Simulation summary

Formula & Symmetry & System & measured & Theory & Average volume per atom [Å³/atom] \\
\hline
Te$_2$Se & P6$_3$mc & - & - & DFT (LDA) & 28.1 \\
IrCo$_2$Ga$_3$ & P4/mmm & - & - & DFT (r2SCAN) & 12.4 \\
Ca$_2$AsF & Pmmn & - & - & WC & 21.9 \\
ordered In$_{0.25}$Ga$_{0.75}$P$_{0.5}$As$_{0.5}$ & P3m1 & at 4 GPa & - & vdW-DF2 & 24.0 \\
Zr6CuIn & Pm-3 & - & - & DFT (LDA) & 19.7 \\
Ti$_3$Ir & Immm & - & Ti3Ir (Pm-3n): volume = 15.64 Å³/atom (diffraction) & r²SCAN+rVV10 & 15.4 \\
Mg2Cd3S5 & R3m & at 2 GPa & - & DFT (LDA) & 22.8 \\
ordered YAl$_{0.5}$In$_{0.5}$O$_3$ & Cm & -2% biaxial strain in the (100) plane & - & r²SCAN+rVV10 & 12.4 \\
TiAg & P-6m2 & 3 + 3 superlattice & TiAg (P4/mmm): volume = 17.17 Å³/atom (diffraction) & DFT (LDA) & 16.1 \\
Li$_2$ZrSe$_3$ & C2/m & - & - & DFT (r2SCAN) & 20.7 \\
Al$_2$B$_3$N$_5$ & Imm2 & at 9 GPa & - & DFT-PBEsol & 7.3 \\
HfNbSi$_2$C$_4$ & P3m1 & -2.25% biaxial strain in the (0001) plane & - & optB88-vdW & 12.4 \\